First-principles data

rhombohedral K2Ca(CO3)2 [R-3m, rhombohedral] was studied in PBE0, where its calculated band gap equals 7.0 eV. Measurements on CoSb2O6 (P42/mnm) find an optical gap of 1.82 eV (powder, UV-visible spectroscopy). Within optB86b-vdW, CoSb2O6 [P42/mnm] is found to have a calculated band gap of 0.0 eV. As measured, AgBr (Fm-3m) has a band gap of 2.7 eV (rock-salt). rock-salt AgBr was studied in PBE0, where its calculated band gap equals 2.7 eV. orthorhombic CsPbBr3 [Pnma] (on the r2SCAN+rVV10 structure) was studied in G0W0@PBE, where its calculated band gap equals 3.4 eV. As measured, MoO3 (Pnma) has a band gap of 3.2 eV (orthorhombic alpha-MoO3). molybdite (MoO3) was studied in r²SCAN, where its calculated band gap equals 2.3 eV. Within SCAN, monoclinic CaTiSiO5 [C2/c, monoclinic] is found to have a calculated band gap of 3.5 eV. In experiments on Cu2CdGeS4 (Pmn21), the band gap is 2.04 eV (powder, external quantum efficiency edge). Within r²SCANh, wurtzite-stannite Cu2CdGeS4 [Pmn21] is found to have a calculated band gap of 1.6 eV. monoclinic KInS2 [C2/c, monoclinic] was studied in PBE, where its calculated band gap equals 2.0 eV. In the lab, CsCl (Pm-3m) shows a band gap of 8.1 eV. α-CsCl (on the r2SCAN+rVV10 structure) was studied in G0W0@r²SCAN, plus r²SCAN's shift by spin-orbit coupling, where its calculated band gap equals 8.3 eV. Experimentally, SrTa2O6 (Pnma) has a band gap of 4.4 eV (orthorhombic). orthorhombic SrTa2O6 [Pnma, orthorhombic] was studied in optB88-vdW, where its calculated band gap equals 3.4 eV. Measurements on Pb5S2I6 (C2/m) find an optical gap of 2.0 eV (single crystal, 298 K, approximate value, reflectance). monoclinic Pb5S2I6 [C2/m, monoclinic] was studied in HSE06, corrected for spin-orbit coupling, where its calculated band gap equals 2.0 eV. In the lab, MgTiO3 (R-3) shows a band gap of 3.7 eV (geikielite). geikielite (MgTiO3) [R-3] was studied in HSE06+D3, where its calculated band gap equals 5.4 eV.